First-principles data

orthorhombic Pd<sub>5</sub>Al<sub>3</sub> [Pbam] was studied in DFT-PBE, where its density of states within about 0.4 eV of the Fermi energy equals 0.308 states/eV per atom.
monoclinic PbSi<sub>5</sub> [P2/m] was studied in DFT-PBE, where its density of states within about 0.4 eV of the Fermi energy equals 0.096 states/eV per atom.
Ni2AgTe4 [Fd-3m] was studied in DFT-PBE, where its density of states within about 0.4 eV of the Fermi energy equals 0.616 states/eV per atom.
Within optB88-vdW, tetragonal ZrNbCN [P4mm] (P4mm chemical order, 33% hetero-pairs) is found to have a density of states within about 0.4 eV of the Fermi energy of 0.387 states/eV per atom.
tetragonal Fe<sub>7</sub>Co<sub>4</sub>Ni<sub>3</sub> [P4/mmm] (-2% axial strain in the [001] direction) was studied in DFT-PBE, where its density of states within about 0.4 eV of the Fermi energy equals 0.955 states/eV per atom, its spin polarization ratio near the Fermi energy equals -64.36 %, its largest local magnetic moment (spin contribution) equals 2.786 Bohr magnetons, its strain energy per atom equals 0.720 meV/atom and its uniaxial stress (+ tensile, − compressive) equals -0.876 GPa.
Within RPBE, monoclinic PdNi<sub>7</sub>Si<sub>8</sub> [Cm] (biaxial ε<sub>∥</sub> = -3%, (001) plane) is found to have a density of states within about 0.4 eV of the Fermi energy of 0.308 states/eV per atom.
monoclinic TiTaSi<sub>4</sub> [C2/m] (under biaxial strain of +1% in the (001) plane, other dimensions fixed) was studied in DFT-PBEsol, where its density of states within about 0.4 eV of the Fermi energy equals 0.418 states/eV per atom, its strain energy per atom equals 2.772 meV/atom and its average in-plane stress (σ<sub>xx</sub> + σ<sub>yy</sub>)/2 (tensile > 0) equals 3.141 GPa.
cubic ReTe<sub>2</sub> [Pa-3] was studied in rev-vdW-DF2 (remark: doubtful), where its density of states within about 0.4 eV of the Fermi energy equals 1.024 states/eV per atom and its structural energy difference relative to the R3m form equals 35.93 meV/atom.
Within DFT-PBE, monoclinic Ba<sub>4</sub>SbNbS<sub>8</sub> [C2/m] (+1.2% axial strain in the [010] direction) is found to have a density of states within about 0.4 eV of the Fermi energy of 0.187 states/eV per atom, a strain energy per atom of 1.066 meV/atom and a uniaxial stress (+ tensile, − compressive) of 0.936 GPa.
Within revPBE, trigonal Ti<sub>3</sub>Nb<sub>3</sub>Al<sub>2</sub>C<sub>4</sub> [P3m1] is found to have a density of states within about 0.4 eV of the Fermi energy of 0.358 states/eV per atom.
Within LAK, PbSi5C2Ge4 [Pm] is found to have a density of states within about 0.4 eV of the Fermi energy of 0.197 states/eV per atom.
Within PW91, orthorhombic Re<sub>2</sub>MoO<sub>9</sub> [Cmmm] (remark: doubtful) is found to have a density of states within about 0.4 eV of the Fermi energy of 0.312 states/eV per atom.
LiFe6Ga4 [R-3m] was studied in WC, where its density of states within about 0.4 eV of the Fermi energy equals 0.572 states/eV per atom, its spin polarization ratio near the Fermi energy equals -36.39 % and its largest local magnetic moment (spin contribution) equals 2.027 Bohr magnetons.
CoNiSi4 [R-3m] was studied in DFT-PBE, where its density of states within about 0.4 eV of the Fermi energy equals 0.200 states/eV per atom.
In the lab, YFe3 (R-3m) shows an ordered moment of 1.77 μB (polycrystal, for Fe, 2 K, mean over Fe sites). Within r²SCAN+rVV10, YFe3 [R-3m] is found to have a density of states within about 0.4 eV of the Fermi energy of 0.743 states/eV per atom, a spin polarization ratio near the Fermi energy of -57.68 % and a largest local magnetic moment (spin contribution) of 2.607 Bohr magnetons.
Within DFT (LDA), Pd2Ni6GeSi7 [Pm] is found to have a density of states within about 0.4 eV of the Fermi energy of 0.288 states/eV per atom.
W2Hf2S3Te5 [Pm] (on the lattice of W2Mo2S3Te5) was studied in rev-vdW-DF2, where its density of states within about 0.4 eV of the Fermi energy equals 0.671 states/eV per atom.
Within DFT-PBEsol, orthorhombic SrYCoO<sub>4</sub> [Cmcm] (Amm2 chemical order, 78% hetero-pairs) is found to have a density of states within about 0.4 eV of the Fermi energy of 0.373 states/eV per atom, a spin polarization ratio near the Fermi energy of -52.38 %, a largest local magnetic moment (spin contribution) of 0.761 Bohr magnetons and an energy difference ΔE with respect to the I4mm ordered configuration of 43.57 meV/atom.
Within DFT-PBE, tetragonal Zn<sub>3</sub>Sb<sub>2</sub> [P4<sub>2</sub>/nmc] is found to have a density of states within about 0.4 eV of the Fermi energy of 0.137 states/eV per atom.
Within DFT-PBEsol, orthorhombic RhCo [Imma] is found to have a density of states within about 0.4 eV of the Fermi energy of 1.473 states/eV per atom, a spin polarization ratio near the Fermi energy of -15.84 %, a largest local magnetic moment (spin contribution) of 1.675 Bohr magnetons and an energy difference ΔE with respect to the R-3m ordered configuration of -4.651 meV/atom.
Within DFT-PBEsol, monoclinic ordered Ga<sub>0.125</sub>Al<sub>0.875</sub>As [C2/m] is found to have a density of states within about 0.4 eV of the Fermi energy of 0.251 states/eV per atom.
orthorhombic TaNbCN [Pmm2] was studied in DFT-PBE, where its density of states within about 0.4 eV of the Fermi energy equals 0.504 states/eV per atom and its E<sub>rel</sub> (reference: Cm ordering, 75% unlike pairs) equals -0.752 meV/atom.
Within rSCAN, orthorhombic molybdenum rhenium selenide (Mo₃ReSe₈) [#25] is found to have a density of states within about 0.4 eV of the Fermi energy of 0.222 states/eV per atom.
trigonal NbMoS<sub>4</sub> [P-3m1] was studied in DFT (LDA) (remark: doubtful: the average over energy may be far from the value at the Fermi level itself, and can even change the other way), where its density of states within about 0.4 eV of the Fermi energy equals 0.354 states/eV per atom.
Within DFT-PBEsol, Sn2Ge3Pb7 [P3m1] is found to have a density of states within about 0.4 eV of the Fermi energy of 0.336 states/eV per atom.
Within DFT-PBE, monoclinic HfZr<sub>2</sub>TiSi<sub>4</sub> [Pm] ([001] axis strained by +2%, remaining dimensions unchanged) is found to have a density of states within about 0.4 eV of the Fermi energy of 0.364 states/eV per atom, a strain energy per atom of 5.982 meV/atom and a uniaxial stress (+ tensile, − compressive) of 5.560 GPa.
Within r²SCAN+D3(BJ), trigonal Al<sub>8</sub>N<sub>5</sub>P<sub>3</sub> [P3m1] is found to have a density of states within about 0.4 eV of the Fermi energy of 0.235 states/eV per atom.
Within DFT-PBE, rhombohedral GaB<sub>6</sub>P<sub>7</sub> [R3m] (remark: doubtful) is found to have a density of states within about 0.4 eV of the Fermi energy of 0.075 states/eV per atom.
Within DFT-r2SCAN, monoclinic TaHfC<sub>2</sub> [C2/m] (remark: doubtful) is found to have a density of states within about 0.4 eV of the Fermi energy of 0.260 states/eV per atom.
rhombohedral WCuAl<sub>10</sub> [R-3] was studied in revTPSS, where its density of states within about 0.4 eV of the Fermi energy equals 0.480 states/eV per atom.
trigonal Ti<sub>10</sub>CuSn<sub>6</sub> [P-31m] was studied in DFT (LDA), where its density of states within about 0.4 eV of the Fermi energy equals 0.979 states/eV per atom.
orthorhombic Ag<sub>2</sub>Nb<sub>3</sub>S<sub>6</sub>Te [Amm2] (biaxial ε<sub>∥</sub> = +3%, (001) plane) was studied in DFT (LDA), where its density of states within about 0.4 eV of the Fermi energy equals 0.402 states/eV per atom.